Simulation summary

When BaTiO3 (P4mm) is measured, the band gap is 3.2 eV (undoped). With PW91, we obtain for a neutral vacancy on the Ba sublattice in tetragonal BaTiO3 (30 atoms per supercell) a calculated maximum gap around the Fermi energy of 1.988 eV and a calculated E_gap (HOMO-LUMO) of 0.000 eV.

Calculations on ordered CdS0.5Se0.5 (space group #156) with HSE06@PBE yield a calculated maximum gap around the Fermi energy of 1.546 eV and a calculated E_gap (HOMO-LUMO) of 1.546 eV.

As measured, undoped Cu2ZnSnSe4 (tetragonal, I-4) has a band gap of 1.0 eV. Calculations on Pt substituting for Cu in Cu2ZnSnSe4 (space group I-42m) (25% Pt) with GGA-PBE yield a calculated maximum gap around the Fermi energy of 0.381 eV and a calculated E_gap (HOMO-LUMO) of 0.000 eV.

Measurements on Ga2Se3 (Cc) find a band gap of 2.04 eV (β, 77 K, indirect, electroabsorption). Calculations on β-Ga2Se3 (space group Cc) with HSE06@PBE yield a calculated maximum gap around the Fermi energy of 1.946 eV and a calculated E_gap (HOMO-LUMO) of 1.946 eV.

In the lab, undoped AlP (adamantine, F-43m) shows a band gap of 2.41 eV (300 K). Calculations on a Ge-on-P substitution in cubic AlP (1 of 16 replaced) with GGA-PBE yield a calculated maximum gap around the Fermi energy of 1.250 eV and a calculated E_gap (HOMO-LUMO) of 0.000 eV.

Experimentally, MoSe2 (P63/mmc) has a band gap of 1.1 eV (n-type). With r²SCAN, we obtain for MoSe2 (space group P63/mmc) (under -3% of biaxial strain in the (0001) plane) a calculated maximum gap around the Fermi energy of 0.957 eV and a calculated E_gap (HOMO-LUMO) of 0.957 eV.

With r2SCAN+D4, we obtain for a P-on-S substitution (site 1 of 5) in Zn6S5Se (space group #8) (1 of 10 replaced) a calculated maximum gap around the Fermi energy of 2.042 eV and a calculated E_gap (HOMO-LUMO) of 0.000 eV.

With LAK, we obtain for Ga substituting for Sn in ZrSn3S8 (space group R-3m) (16.7% Ga) a calculated maximum gap around the Fermi energy of 1.243 eV and a calculated E_gap (HOMO-LUMO) of 0.000 eV.

With PBE+D3(BJ), we obtain for a neutral O interstitial in MgSn3Zn2O6 (space group #6) (24 atoms per supercell) a calculated maximum gap around the Fermi energy of 1.227 eV and a calculated E_gap (HOMO-LUMO) of 1.227 eV.

With B3LYP, we obtain for MgS (space group #186) a calculated maximum gap around the Fermi energy of 4.995 eV and a calculated E_gap (HOMO-LUMO) of 4.995 eV.

With HSE06@PBE, we obtain for ordered W0.25Mo0.75S0.25Se1.75 (space group #156) a calculated maximum gap around the Fermi energy of 1.223 eV and a calculated E_gap (HOMO-LUMO) of 1.223 eV.

As measured, undoped CuGaO2 (phase not stated) has an optical gap of 3.6 eV (direct absorption edge, at F and L points). Calculations on a neutral vacancy on the Cu sublattice in 2H-CuGaO2 (space group #194) (32 atoms per supercell) with LDA yield a calculated maximum gap around the Fermi energy of 1.245 eV and a calculated E_gap (HOMO-LUMO) of 0.000 eV.

Calculations on ordered W0.25Mo0.75Se0.25Te1.75 (space group #156) with HSE06@PBE yield a calculated maximum gap around the Fermi energy of 0.811 eV and a calculated E_gap (HOMO-LUMO) of 0.811 eV.

Calculations on ordered Mg0.375Zn0.625S (space group #6) with PBE0 yield a calculated maximum gap around the Fermi energy of 4.303 eV and a calculated E_gap (HOMO-LUMO) of 4.303 eV.

As measured, B6P (R-3m) has a band gap of 3.35 eV. Calculations on B6P (space group #166) with LDA yield a calculated maximum gap around the Fermi energy of 2.425 eV and a calculated E_gap (HOMO-LUMO) of 2.425 eV.

With PBE+D3(BJ), we obtain for a neutral S vacancy (next to 3 Ce) in CeZrO2S2 (space group R3m) (24-atom cell) a calculated maximum gap around the Fermi energy of 0.946 eV and a calculated E_gap (HOMO-LUMO) of 0.000 eV.

Experiment gives unstrained Si (cubic, Fd-3m) a band gap of 1.11 eV. With PW91, we obtain for Si (space group R-3m) (under -2% of biaxial strain in the (111) plane) a calculated maximum gap around the Fermi energy of 0.384 eV and a calculated E_gap (HOMO-LUMO) of 0.384 eV.

Experimentally, undoped BC2N (phase not stated) has a band gap of 2.0 eV. Calculations on a neutral B vacancy in BC2N (space group Pmm2) (32-atom cell) with GGA-PBEsol yield a calculated maximum gap around the Fermi energy of 0.741 eV and a calculated E_gap (HOMO-LUMO) of 0.000 eV.

Calculations on Ga3Al3AsSb5 (space group #1) with HSE yield a calculated maximum gap around the Fermi energy of 0.644 eV and a calculated E_gap (HOMO-LUMO) of 0.644 eV.

With HSE, we obtain for ordered Sn0.5Si0.5O2 (space group #20) a calculated maximum gap around the Fermi energy of 4.923 eV and a calculated E_gap (HOMO-LUMO) of 4.923 eV.

As measured, undoped CdZnSe2 (alloy, F-43m) has a band gap of 2.1 eV (experimental value quoted from Adachi's 2009 compilation). Calculations on S substituting for Se (next to 1 Cd and 3 Zn) in CdZnSe2 (space group P3m1) (1 in 18) with HSE06@PBE yield a calculated maximum gap around the Fermi energy of 1.870 eV and a calculated E_gap (HOMO-LUMO) of 1.870 eV.

With LDA, we obtain for O substituting for N (site 3 of 3) in GaAl5N6 (space group P31m) (16.7% O) a calculated maximum gap around the Fermi energy of 3.199 eV and a calculated E_gap (HOMO-LUMO) of 0.000 eV.

When undoped SnO2 (tetragonal, P42/mnm) is measured, the band gap is 3.6 eV. Calculations on a neutral O interstitial in rutile SnO2 (24 atoms per supercell) with PBE0@PBE yield a calculated maximum gap around the Fermi energy of 3.469 eV and a calculated E_gap (HOMO-LUMO) of 3.469 eV.

With GGA-PBEsol, we obtain for a neutral Si-on-C antisite defect (site 4 of 5) in Hf2Si3C5 (space group #156) (30 atoms per supercell) a calculated maximum gap around the Fermi energy of 0.731 eV and a calculated E_gap (HOMO-LUMO) of 0.731 eV.